rhombohedral lithium fluoride (LiF) (R3m, no. 160) by r2SCAN => E_form -3.15 eV/atom [expt.: LiF (Fm-3m): formation enthalpy = -616.9 kJ/mol (298 K, NIST-JANAF thermochemical tables)]
Li6B5C7 (P-62m) by PBE => E_form -0.31 eV/atom